Calculated properties

formula; symmetry; case; method; remark; result; measured
cubic CsCdCl3; Pm-3m; -3% biaxial strain in the (001) plane; PBEsol; -; volume 27.2 Å³/atom; unstrained CsCdCl3 (Pm-3m): volume 28.12 Å³/atom (diffraction)
Sc₂YAlO₆; R3; -; r2SCANh; -; calculated Eg (direct) 6.033 eV; -
HfGe₃O₈; Cmmm; (001) biaxial strain, ε∥ = -3.6%, ε⊥ = 0; PET-MAD-S 1.6 (machine-learned potential); -; "strain energy per atom 45.45 meV per atom; average of the two in-plane principal stresses (tension taken as positive) -22.11 GPa"; -
Hf2WTaO8; Cmmm; -2% biaxial strain in the (001) plane; LDA; doubtful; density of states N(E) averaged over approximately EF ± 0.4 eV 0.524 states/eV per atom; -
HoV₆Pb₄Si₂; P6/mmm; -; PBE; -; ΔHf -0.10 eV per atom; -
LaAgZn; P-6m2; -; PBE; -; density of states N(E) averaged over approximately EF ± 0.2 eV 0.774 states/eV per atom; -
BiInSeTe₂; -; nanosheet; WC; doubtful; valence band maximum below the vacuum level 5.47 eV; -
BaHg; Pm3̄m; (001)-plane biaxial strain: +1%; PBE; without LO-TO splitting; highest optical phonon frequency at Γ 65 cm⁻¹; -
PtCuAl3; I4mm; on the lattice of NiCuAl3; PBEsol; -; density of states N(E) averaged over approximately EF ± 0.2 eV 0.307 states/eV per atom; -
PbSnBr₆; R3; -; PBE+D3(BJ); without LO-TO splitting; highest optical phonon frequency at Γ 196 cm⁻¹; -
ordered Si₀.₅Ge₀.₂₅Sn₀.₂₅; R3m; [11̄00] axis strained by +2.4%, remaining dimensions unchanged; PET-MAD-S 1.6 (machine-learned potential); -; minimum optical phonon frequency ω_min at the Γ point (imaginary modes negative) 65.52 cm⁻¹; -
ScNbO₄; P4̄m2; -; GW (G₀W₀@PBE); -; calculated band gap 3.05 eV; ScNbO4 (P2/c): optical gap 4.8 eV (from a fit with excitons, not a Tauc plot, at room temperature, by diffuse reflectance, on a powder)
ordered Ga₀.₆Al₀.₄P₀.₂As₀.₈; R3m; +1% axial strain in the [0001] direction; PBE; -; "strain energy per atom 0.861 meV per atom; applied uniaxial stress (σ > 0 for tension) 1.256 GPa"; -
Ga8P3As5; P2; -; r2SCAN; -; electron band mass 0.08 m_0; -
Ni₇Ru; Fm3̄m; -; MACE-MPA-0 (machine-learned potential); -; bulk modulus K 217 GPa; -
ScVSi₂; Pmc2₁; +4.5% axial strain in the [001] direction; PBEsol; -; "a 3.589 angstrom; b lattice parameter 4.984 angstrom; c 6.846 angstrom; ρ_calc 4.125 g/cc; mean NN distance 2.480 angstrom; minimum first-shell distance around V 2.601 angstrom"; -